We ran r²SCAN on the neutral hydrogen interstitial in BaScIrO6 [No. 149] (27 atoms/cell) and found that its largest shift of a host atom is 0.228 Å. When the (010) surface of Ni3AgSn2Sb [No. 8] (film thickness 8.2 Å) is calculated with r²SCAN, the surface energy is 0.99 J/m². We ran SG4 on Zn substituting for Al in Hf4NiAl [I422] (1 in 4) and found that its substitution energy is 0.33 eV. We ran r²SCAN+rVV10 on Zn substituting for Ge in MnCo2Ge [Fm-3m] (1 in 8) and found that its substitution energy is 1.10 eV. We ran GGA-PBEsol on silicon substituting for carbon (site 1 of 2) in Zr5C4O [No. 12] (1/12 substitution) and found that its density of states within about 0.4 eV of the Fermi level is 0.289 states/eV per atom. When a sheet of Sb2Te3 [P-3m1] (3 layers) is calculated with HSE06+D3, the calculated band gap is 0.75 eV. When bulk Sb2Te3 (R-3m) is measured, the band gap is 0.28 eV. When the (001) surface of Sr2Au [No. 58] (film thickness 6.7 Å) is calculated with optB88-vdW (remark: doubtful: it includes the strain energy of another functional's geometry), the surface energy is 0.59 J/m². We ran rVV10 on a two-dimensional crystal of ZnPS3 [No. 2] (1 ML) and found that its ionization potential is 6.51 eV. We ran GGA-PBEsol on CsNaCuP [No. 11] and found that its bulk modulus is 21 GPa. When iridium substituting for tellurium (6-fold site) in Te4O9 [No. 148] (1/16 substitution) is calculated with rVV10, the substitution energy is 1.38 eV. When the neutral sodium vacancy in antifluorite sodium selenide [No. 225] (24 atoms/cell) is calculated with r²SCAN, the mean outward shift of the defect site's first shell of neighbours is 0.085 Å and the largest shift of a host atom is 0.109 Å. When InGa3PAs3 [No. 1] is calculated with HSE, the calculated widest gap near the Fermi level is 0.987 eV and the calculated gap between filled and empty levels is 0.987 eV. When a slab model of the (110) surface of lithium chloride (approximately 12 Å thick, with Ag on the outermost Li sites) is calculated with MS-PBEl, the electron affinity is 3.63 eV. When arsenic substituting for selenium in Zn2OSe [No. 122] (1/8 substitution) is calculated with MS1, the net spin moment of the cell is 1 μB and the largest spin moment on one atom is 0.247 μB. When Cu3ScAl2SiSe8 [No. 81] is calculated with HSE03 (remark: doubtful: it includes the strain energy of another functional's geometry), the energy of mixing from Cu3Sc3SiSe8 and Cu3Al3SiSe8 in the P-4 structure is 5.941 meV/atom. We ran r²SCAN on a neutral Ta vacancy in Ta2WCo9 [P4/mmm] (48-atom cell) (remark: doubtful: the cells may be in different spin or electronic states, so their differences needn't come from the stated change) and found that its density of states within about 0.4 eV of the Fermi level is 0.595 states/eV per atom and its net spin moment of the cell is 23.11 μB. When BaScCuTe3 [Cmcm] is calculated with M08-HX, the calculated widest gap near the Fermi level is 3.045 eV and the calculated gap between filled and empty levels is 3.045 eV. We ran GGA-PBEsol on NbMo [No. 129] and found that its elastic constant C33 is 387.1 GPa, its elastic constant C44 is 65.00 GPa, its Poisson's ratio (Hill average) is 0.340, its longitudinal speed of sound in a polycrystal is 5.964 km/s, its transverse speed of sound in a polycrystal is 2.940 km/s and its elastic Debye temperature is 387.7 K. Experiment gives Nb0.5Mo0.5 (alloy, bcc, Im-3m) a Debye temperature of 380 K (calorimetric). When phosphorus substituting for nitrogen (site 6 of 6) in HfZr4NbN6 [No. 156] (1/18 substitution) is calculated with r²SCAN, the lattice constant a is 3.247 Å, the lattice constant c is 15.92 Å, the mean distance from the doped site to its 6 nearest neighbours is 2.483 Å and the change in volume per atom is 3.144 %. When Al2Te3 [I41md] is calculated with r²SCAN, the lattice constant a is 7.760 Å and the lattice constant c is 11.93 Å. When a two-dimensional crystal of In8Te2Se3S3 [No. 8] (1 ML) is calculated with r²SCAN+D3(BJ), the formation energy is -0.57 eV per atom. When silicon substituting for gallium in Sc4RuCu2Ga [No. 166] (1/4 substitution) is calculated with BEEF-vdW, the density of states within about 0.4 eV of the Fermi level is 0.640 states/eV per atom. We ran AM05 on the neutral nitrogen interstitial in Ca3IrSn3 [No. 2] (28 atoms/cell) and found that its density of states within about 0.4 eV of the Fermi level is 0.457 states/eV per atom. When the neutral hydrogen interstitial in Li2TiN2 [No. 164] (45-atom cell, μ_i = μ_i(pure element)) is calculated with GGA-PBEsol, the formation energy is 2.05 eV. When ruthenium substituting for titanium in MoSi2-type Ti2Pd (1/18 substitution) is calculated with r²SCAN, the lattice constant a is 3.100 Å, the lattice constant c is 9.918 Å, the mean distance from the doped site to its 14 nearest neighbours is 2.953 Å and the change in volume per atom is -0.494 %. When the (010) surface of HCdOF [No. 31] (film thickness 11.0 Å) is calculated with DFT-LDA, the ionization potential is 7.09 eV. When the (11-20) surface of NiPtBi2 [No. 164] (film thickness 6.4 Å) is calculated with r²SCAN+rVV10, the work function is 4.55 eV. We ran r²SCAN+D3(BJ)-ATM on the neutral aluminum vacancy (site 3 of 5) in Al5P4Sb [No. 8] (50-atom cell, μ_i = μ_i(pure element)) and found that its formation energy is 3.39 eV. When the (101) surface of GdPdSb2 [No. 129] (film thickness 8.0 Å) is calculated with r²SCAN (remark: doubtful: it includes the strain energy of another functional's geometry), the surface energy is 0.79 J/m². When Nb4Co3RuAl2 [C2] is calculated with r²SCAN, the volume is 14.8 Å³ per atom. We ran r²SCAN on neutral antisite lanthanum on the aluminum sublattice in La2Cu3Al [No. 194] (36 atoms/cell) and found that its mean outward shift of the defect site's first shell of neighbours is 0.327 Å and its largest shift of a host atom is 0.435 Å. We ran GGA-PBEsol on the (110) surface of MnRhTe [No. 216] (film thickness 6.4 Å) and found that its net magnetic moment is 1.33 μB per atom.